{"compound": "BiRhS", "space_group": "P2_13", "method": "HSE06", "formation energy [eV/atom]": -0.59}
{"compound": "Sc3Fe4Ge4", "space_group": "Immm", "method": "r2SCAN", "formation energy [eV/atom]": -0.49}
{"compound": "BaV4O8", "space_group": "C2/m", "method": "r2SCAN+U", "formation energy [eV/atom]": -2.61}
{"compound": "BaLa2MgO5", "space_group": "I4/mcm", "method": "r2SCAN+rVV10", "formation energy [eV/atom]": -3.37}
{"compound": "Ni3RhSi8", "space_group": "Pm-3m", "method": "r2SCAN", "formation energy [eV/atom]": -0.41}
{"compound": "PbCu16B15Se32", "space_group": "I-4", "method": "r2SCAN", "formation energy [eV/atom]": -0.16}
{"compound": "La5Sb3", "space_group": "P63/mcm", "method": "r2SCAN+rVV10", "formation energy [eV/atom]": -1.19, "measured": "formation enthalpy -853.7 kJ/mol, or -1.106 eV/atom (300 K, direct-reaction isoperibol calorimetry)"}
{"compound": "MgV2O5", "space_group": "Pmmn", "method": "r2SCAN+U", "formation energy [eV/atom]": -2.57}